DFT results

PBEsol barriers and modes in the five-frequency model gives copper containing trace thallium at 237 °C under an applied −1.5 GPa (remark: positive pressure is hydrostatic tension) a log₁₀ solute diffusivity (cm²/s) of -20.33.
r²SCAN predicts that the (11-21) face of intermetallic Sm₃Ni₂RuAl₃ in P-62m, hexagonal (without spin polarization) has a surface energy per unit area of 1.30 J m⁻².
VASP (PBEsol with hybrid band edges) predicts that SnSe with a SnS content of 20% and sodium doping of 10^19.5 cm⁻³, for a growth temperature of 700 °C and an anion share of 0.85 has a base-10 logarithm of the hole concentration per cm³ of 19.73, an acceptor transition level relative to the VBM of 0.00159 eV, a log10 of the number of compensating elementary charges per cm³ of 15.66 and a thermodynamic supersaturation of -0.359 eV.
r²SCAN+rVV10 predicts that ZrTeSe in F-43m has a ΔE_f of -1.28 eV atom⁻¹.
r²SCAN+rVV10 predicts that LuInS₂ (lutetium indium sulfide) in R-3m, rhombohedral has a total magnetic moment per atom of 0.00 μB/atom.
In experiments on MgSiO3 (Pnma), the volume is 8.13 Å³/atom (diffraction). r²SCAN gives bridgmanite (magnesium metasilicate) a volume of 8.1 Å³/atom.
optB86b-vdW gives TlPb2O2Cl3 in C2/m a total magnetic moment per atom of 0.00 μB/atom.
As measured, CuInSnS4 (alloy, Fd-3m) has a band gap of 1.58 eV (80 K, photoluminescence). HSE gives CuInSnS₄ (copper indium tin sulfide) in Imma, orthorhombic a theoretical bandgap of 1.33 eV.
r²SCAN+rVV10 predicts that intermetallic Li₅Pd₈Bi₃ in Pm-3m, cubic has a total magnetic moment per atom of 0.00 μB/atom.
HSE predicts that TlAs4O6Br in P6/mmm has a theoretical bandgap of 4.32 eV.
r²SCAN+rVV10 predicts that KH4F5 in I-42m has a total magnetic moment per atom of 0.00 μB/atom.
r²SCAN gives a hydrogen interstitial in r-TiAl₂ a binding energy (BE) of one additional H atom of -0.25 eV, a ΔV_rel(H_i) of 1.6 Å³ and a change in total magnetic moment of the cell on adding one H atom of 0.00 μB.